Task: estimate the r2SCAN meta-GGA result for MgHgSe2 in C2/m, No. 12.
Answer: calculated density 7.114 g cm⁻³, average nearest-neighbor distance 2.783 Å, lattice constant a 13.21 Å, b lattice parameter 3.959 Å, unit-cell parameter c 6.932 Å and angle between the a and c axes of the conventional cell 99.76 °

Task: estimate the r2SCAN meta-GGA result for PdCoNi2Ge2 in P-6m2, No. 187.
Answer: volume 12.4 Å³/atom

Q: What does SevenNet-0 (machine-learned potential) give for InGa3PSb3 in P3m1, No. 156?
A: The lowest optical phonon frequency at Γ (imaginary shown as negative) is 31.40 cm^-1.

Task: estimate the optPBE-vdW result for Sn3Si2 in R-3m, No. 166.
Answer: volume 29.9 Å³/atom

Q: What does GGA-PBEsol give for Au2In2SnSb in R3m?
A: The E_form is -0.15 eV/atom.

Measurements on unstrained PdSe2 (Pbca) find a volume of 21.20 Å³/atom (diffraction).
Q: What does r2SCAN meta-GGA give for 1T-PdSe2 (+1.2% uniaxial strain along [0001])?
A: The volume is 20.7 Å³/atom.

Task: estimate the MACE-MPA-0 (machine-learned potential) result for Y3MnAl3Sn2 in P-62m, No. 189.
Answer: elastic modulus C44 61.72 GPa, Hill-averaged Poisson ratio 0.255, aggregate compressional wave velocity VP 4.987 km s⁻¹, polycrystalline transverse sound velocity 2.860 km s⁻¹ and θD from elastic constants 336.9 K

Task: estimate the HSE06 hybrid DFT result for Sr2AsI in R-3m, No. 166.
Answer: calculated density 4.311 g cm⁻³, average nearest-neighbor distance 3.207 Å, lattice constant a 4.618 Å, unit-cell parameter c 23.60 Å and average distance from the I site to its 6 nearest neighbors 3.574 Å

Measurements on IrSn (P63/mmc) find a volume of 19.05 Å³/atom (diffraction).
Q: What does r2SCAN meta-GGA give for IrSn in R-3m, No. 166?
A: The volume is 17.9 Å³/atom.

Q: What does mTASK give for In2Al4PSb5 in Cm?
A: The calculated electronic band gap is 1.31 eV.

Task: estimate the rVV10 result for In2AsP in P4/mmm, No. 123 (+1.5% shear strain between [001] and [110]).
Answer: N(E) within ~0.2 eV of EF 0.630 states/eV per atom

Q: What does HSE06 hybrid DFT give for CsAlSe2 in Immm, No. 71 (at 8 GPa)?
A: The volume is 26.1 Å³/atom.